Computed values

PET-OMat-S (machine-learned potential) gives chalcopyrite BeSiAs2 (I-42d) a volume of 19.4 Å^3/atom.
GGA-PBE gives cubic RbSn4P3O12 (F-43c, no. 219) a volume of 19.4 Å^3/atom.
GGA-PBEsol gives zinc-blende germanium carbide a volume of 11.9 Å^3/atom.
GGA-PBEsol gives monoclinic YScTaNbO8 (P2, no. 3) a volume of 12.0 Å^3/atom.
r²SCAN predicts that trigonal GaAlAsSb (P3m1, no. 156) has a volume of 25.8 Å^3/atom.
MACE-MPA-0 (machine-learned potential) gives trigonal Ga3AlN4 (P3m1, no. 156) a volume of 11.4 Å^3/atom.
GGA-PBEsol predicts that monoclinic yttrium hafnate (C2/m, no. 12) has a volume of 16.0 Å^3/atom.
GGA-PBE gives orthorhombic Hf3TiO8 (Immm, no. 71) a volume of 12.1 Å^3/atom.
r2SCAN+SOC predicts that hexagonal LaThRu6B4 (P6/mmm, no. 191) has a volume of 13.5 Å^3/atom.
PET-MAD-S 1.6 (machine-learned potential) gives cubic Cs2ScInF6 (Fm-3m, no. 225) a volume of 20.3 Å^3/atom.
In the lab, TaSe2 (P63/mmc) shows a volume of 21.58 Å³/atom (diffraction). PBE+D3(BJ) predicts that hexagonal tantalum diselenide (P6_3/mmc, no. 194) has a volume of 21.5 Å^3/atom.
GGA-PBEsol predicts that Ga4ScAl3P8 (Fmm2) has a volume of 20.9 Å^3/atom.